Simulation summary

DFT-LDA gives L12 Ag3Au (space group Pm-3m) a volume of 16.3 Å³/atom.
GW (G0W0@PBE) gives SnHfO4 (space group Cmmm) a calculated smallest direct gap of 3.953 eV.
GGA-PBEsol gives cubic CuLi₂Sb (space group No. 225) (in the unit cell of NaLi₂Sb) a density of states within about 0.2 eV of the Fermi level of 0.398 states/eV per atom, a mean Fermi velocity of 5.517 10⁵ m/s and a largest spin moment on one atom of 0.000 μB.
GGA-PBE predicts that orthorhombic Nb₂O₅ (niobium(V) oxide) (space group No. 25) ((001) biaxial strain, ε = +1.5%) has a hole mass (harmonic mean over directions) of 1.938 m_e, an energy relative to the unstrained cell of 5.393 meV/atom and a mean in-plane stress, positive in tension of 4.812 GPa.
GGA-PBEsol predicts that orthorhombic Ga₅SbAs₆ (space group No. 25) has a density of states within about 0.4 eV of the Fermi level of 0.205 states/eV per atom.
GGA-PBE gives Li2TaNbO6 (space group R-3) (-1% biaxial strain in the (0001) plane) a hole mass (harmonic mean over directions) of 1.691 m_e.
GGA-PBEsol gives low-temperature 4H-strontium manganite ((001) biaxial strain, ε = -1.5%) (remark: not the ground state) a largest spin moment on one atom of 2.641 μB, an energy relative to the unstrained cell of 4.967 meV/atom and a mean in-plane stress, positive in tension of -4.372 GPa. In experiments on unstrained SrMnO3 (4-layer polytype, C2221), the ordered moment is 2.27 μB (for Mn, neutron powder diffraction).
PBE+U gives trigonal Tl₆Ti₂VF₁₈ (space group No. 164) a lattice constant a of 11.15 Å and a lattice constant c of 5.126 Å.
GGA-PBE gives orthorhombic Sr₂HfTiO₆ (space group No. 25) (+3% biaxial strain parallel to (010), zero out-of-plane strain) (remark: doubtful) a hole mass (harmonic mean over directions) of 1.385 m_e.
GGA-PBEsol gives tetragonal TlAl₂CAs (space group No. 99) ((001) biaxial strain, ε = +2%) (remark: doubtful: the average over energy may be far from the value at the Fermi level itself, and can even change the other way) a density of states within about 0.2 eV of the Fermi level of 0.068 states/eV per atom.
WC gives cubic Fe₄N (tetrairon nitride) (space group No. 221) (in the unit cell of V₄N) a density of states within about 0.2 eV of the Fermi level of 0.964 states/eV per atom, a spin polarisation near the Fermi level of -68.44 % and a largest spin moment on one atom of 2.913 μB. When unstrained Fe4N (perovskite type, Pm-3m) is measured, the ordered moment is 2 μB (for Fe, Fe(f) site).
GGA-PBEsol gives cubic AuGe₂ (space group No. 225) a density of 9.542 g/cm³, a mean distance to the nearest neighbour of 2.684 Å, a lattice constant a of 6.199 Å and a mean distance from the Ge site to its 4 nearest neighbours of 2.684 Å.